DFT results

CrMnO4 in Cmmm, at 15 GPa | DFT (PBEsol) | lattice constant a 6.089 Å | lattice constant b 6.090 Å | lattice constant c 2.812 Å | density 5.444 g/cm³ | mean distance to the nearest neighbour 1.843 Å | shortest distance from O to its first shell of neighbours 1.840 Å
Ni2GeSi in P21 | DFT (PBEsol) | lattice constant a 4.581 Å | lattice constant b 4.527 Å | lattice constant c 4.601 Å | density 7.593 g/cm³ | mean distance to the nearest neighbour 2.362 Å | β of the conventional cell 91.32 °
Sr₂NbInO₆ in Fm3̄m | DFT (PBE) | lattice constant a 8.250 Å | density 5.666 g/cm³ | mean distance to the nearest neighbour 2.186 Å | shortest distance from O to its first shell of neighbours 1.983 Å | longest distance from O to its first shell of neighbours 2.142 Å
glaserite-type K3NaSe2O8 in P-3m1, -3% uniaxial strain along [1-100] | r2SCAN meta-GGA | lattice constant a 5.725 Å | lattice constant c 7.507 Å | density 3.256 g/cm³ | mean distance to the nearest neighbour 1.909 Å | shortest distance from Na to its first shell of neighbours 2.288 Å | longest distance from Na to its first shell of neighbours 2.367 Å [lab value: unstrained K3NaSe2O8 (P-3m1): a = 5.906, c = 7.552 Å (diffraction)]
beta-molybdenum monoboride in Cmcm, at 10 GPa | r2SCAN meta-GGA | lattice constant a 3.118 Å | lattice constant b 8.425 Å | lattice constant c 3.056 Å | density 8.835 g/cm³ | mean distance to the nearest neighbour 2.064 Å | shortest distance from B to its first shell of neighbours 1.830 Å [lab value: MoB (Cmcm): a = 3.142, b = 8.496, c = 3.072 Å (on the paper's own axes); MoB (β, Cmcm) at ambient pressure: density = 8.4 g/cm³]
Zn2GaAl3O8 in Cm | DFT (PBE) | lattice constant a 17.35 Å | lattice constant b 3.118 Å | lattice constant c 5.402 Å | density 4.678 g/cm³ | mean distance to the nearest neighbour 1.923 Å | β of the conventional cell 95.95 °
copper(I) oxide in Pn3̄m, [111] axis strained uniaxially by -3% | DFT (PBEsol) | lattice constant a 4.247 Å | density 6.210 g/cm³ | mean distance to the nearest neighbour 1.839 Å | shortest distance from O to its first shell of neighbours 1.837 Å | longest distance from O to its first shell of neighbours 1.841 Å | mean transverse strain 1.417 % [lab value: unstrained Cu2O (cubic, Pn-3m): a = 4.26 Å; unstrained Cu2O (cuprite, Pn-3m): density = 6.14 g/cm³ (298 K, specific gravity)]
Ga3AlN3P in P3m1 | DFT-LDA | lattice constant a 3.281 Å | lattice constant c 10.91 Å | density 5.045 g/cm³ | mean distance to the nearest neighbour 1.966 Å
Mg₃Zn₄S₃Se₄ in Imm2 | DFT (PBEsol) | lattice constant a 3.987 Å | lattice constant b 3.987 Å | lattice constant c 39.57 Å | density 3.941 g/cm³ | mean distance to the nearest neighbour 2.418 Å | shortest distance from Mg to its first shell of neighbours 2.443 Å
SnGeO4 in I-4m2 | DFT (PBE) | lattice constant a 3.921 Å | lattice constant c 9.817 Å | density 5.619 g/cm³ | mean distance to the nearest neighbour 1.946 Å | shortest distance from Ge to its first shell of neighbours 1.883 Å | longest distance from Ge to its first shell of neighbours 1.992 Å
Pb₃Ti₂SnO₉ in P4mm | DFT (PBEsol) | lattice constant a 3.943 Å | lattice constant c 12.43 Å | density 8.422 g/cm³ | mean distance to the nearest neighbour 2.049 Å | shortest distance from Pb to its first shell of neighbours 2.519 Å | longest distance from Pb to its first shell of neighbours 3.105 Å
Zr₂S₂SeTe, 2D sheet | DFT (PBE) | lattice constant a 3.773 Å | lattice constant b 6.545 Å | mean distance to the nearest neighbour 2.642 Å | height between the outermost atoms 3.294 Å
HgSiNP in P-6m2 | rev-vdW-DF2 | lattice constant a 3.796 Å | lattice constant c 6.296 Å | density 5.783 g/cm³ | mean distance to the nearest neighbour 2.192 Å
rock-salt mercuric sulfide | DFT (PBE) | lattice constant a 5.576 Å | density 8.914 g/cm³ | mean distance to the nearest neighbour 2.788 Å | shortest distance from Hg to its first shell of neighbours 2.788 Å | longest distance from Hg to its first shell of neighbours 2.788 Å [lab value: HgS (phase not stated): density = 8.19 g/cm³]
YAl₃O₆ in R3, [0001] axis strained uniaxially by +0.8% | r2SCAN meta-GGA | lattice constant a 5.012 Å | lattice constant c 13.29 Å | density 4.582 g/cm³ | mean distance to the nearest neighbour 1.904 Å | shortest distance from Al to its first shell of neighbours 1.851 Å | longest distance from Al to its first shell of neighbours 1.979 Å
Cd2Hg2ZnTe5 in R3m, +0.75% biaxial strain in the (0001) plane | DFT (PBE) | lattice constant a 4.665 Å | lattice constant c 56.45 Å | density 6.224 g/cm³ | mean distance to the nearest neighbour 2.821 Å | shortest distance from Cd to its first shell of neighbours 2.862 Å | longest distance from Cd to its first shell of neighbours 2.869 Å
RuCoAl2 in P4/mmm, +2% uniaxial strain along [110] | DFT (PBEsol) | lattice constant a 4.129 Å | lattice constant c 2.932 Å | density 7.109 g/cm³ | mean distance to the nearest neighbour 2.532 Å | shortest distance from Al to its first shell of neighbours 2.532 Å | longest distance from Al to its first shell of neighbours 2.532 Å
SrC₂N₂S₂ in C2/c, [010] axis strained uniaxially by -1.6% | DFT (PBEsol) | lattice constant a 10.02 Å | lattice constant b 6.414 Å | lattice constant c 8.043 Å | density 2.619 g/cm³ | mean distance to the nearest neighbour 1.520 Å | shortest distance from C to its first shell of neighbours 1.188 Å [lab value: SrC2N2S2 (C2/c): a = 9.855, b = 6.629, c = 8.196 Å (diffraction, on the paper's own axes)]
AsNbSe₄, 2D sheet | DFT (PBEsol) | lattice constant a 3.450 Å | lattice constant b 6.320 Å | mean distance to the nearest neighbour 2.527 Å | height between the outermost atoms 3.413 Å
Tl₂InGaSe₄ in I4̄2m, [001] axis strained uniaxially by +4.5% | DFT (PBE) | lattice constant a 8.167 Å | lattice constant c 7.068 Å | density 6.405 g/cm³ | mean distance to the nearest neighbour 2.757 Å | shortest distance from Se to its first shell of neighbours 2.490 Å | longest distance from Se to its first shell of neighbours 2.674 Å
HfZr₅N₆ in C2/m, (010) in-plane biaxial strain of +1.5% | r2SCAN meta-GGA | lattice constant a 17.08 Å | lattice constant b 3.199 Å | lattice constant c 5.691 Å | density 8.143 g/cm³ | mean distance to the nearest neighbour 2.278 Å | shortest distance from Hf to its first shell of neighbours 2.249 Å
ZrTa₈AlC₆ in P6̄m2 | DFT (PBEsol) | lattice constant a 3.112 Å | lattice constant c 24.86 Å | density 13.04 g/cm³ | mean distance to the nearest neighbour 2.283 Å | shortest distance from Al to its first shell of neighbours 2.861 Å | longest distance from Al to its first shell of neighbours 3.112 Å
In₃GaP₄ in Cm, (001) in-plane biaxial strain of -0.75% | DFT (PBE) | lattice constant a 15.20 Å | lattice constant b 4.093 Å | lattice constant c 7.164 Å | density 4.511 g/cm³ | mean distance to the nearest neighbour 2.478 Å | shortest distance from P to its first shell of neighbours 2.411 Å
Ca8VGe2O14 in C2 | PBE+U | lattice constant a 18.38 Å | lattice constant b 5.532 Å | lattice constant c 7.049 Å | β of the conventional cell 110.4 °
8H-zinc sulphide, at 4 GPa | DFT (PBEsol) | lattice constant a 3.730 Å | lattice constant c 24.40 Å | density 4.402 g/cm³ | mean distance to the nearest neighbour 2.285 Å | shortest distance from S to its first shell of neighbours 2.284 Å | longest distance from S to its first shell of neighbours 2.289 Å [lab value: ZnS (8H, P63mc) at ambient pressure: a = 3.82, c = 24.96 Å; ZnS (wurtzite, P63mc) at ambient pressure: density = 4.1 g/cm³ (300 K)]
RbKCoF₄ in P1̄ | PBE+U | lattice constant a 5.896 Å | lattice constant b 5.896 Å | lattice constant c 14.24 Å
GeSSe in P3m1 | PBE+D3(BJ) | lattice constant a 3.512 Å | lattice constant c 5.841 Å | density 4.889 g/cm³ | mean distance to the nearest neighbour 2.481 Å [lab value: GeSSe (α): density = 4 g/cm³]
Pb₂HfTiO₆ in I4mm | DFT (PBEsol) | lattice constant a 5.656 Å | lattice constant c 8.186 Å | density 9.342 g/cm³ | mean distance to the nearest neighbour 2.059 Å
Hf₃ZrN₄ in R3̄m | DFT (PBE) | lattice constant a 3.214 Å | lattice constant c 31.61 Å | density 12.03 g/cm³ | mean distance to the nearest neighbour 2.262 Å | shortest distance from Hf to its first shell of neighbours 2.242 Å | longest distance from Hf to its first shell of neighbours 2.275 Å
CdZn₃O₄ in P4/mmm | DFT (PBEsol) | lattice constant a 3.128 Å | lattice constant c 8.696 Å | density 7.269 g/cm³ | mean distance to the nearest neighbour 2.089 Å
orthorhombic NiGe in Pnma, -1% biaxial strain in the (001) plane | DFT (PBE) | lattice constant a 5.347 Å | lattice constant b 3.444 Å | lattice constant c 5.908 Å | density 8.018 g/cm³ | mean distance to the nearest neighbour 2.349 Å | shortest distance from Ni to its first shell of neighbours 2.349 Å [lab value: NiGe (Pnma): a = 5.4, b = 3.45, c = 5.85 Å (powder, X-ray diffraction, on the paper's own axes)]
ScSb₃Se₄Te₂ in R3m | PBE+D3(BJ) | lattice constant a 4.045 Å | lattice constant c 57.63 Å | density 5.986 g/cm³ | mean distance to the nearest neighbour 2.853 Å | shortest distance from Sb to its first shell of neighbours 2.786 Å | longest distance from Sb to its first shell of neighbours 3.046 Å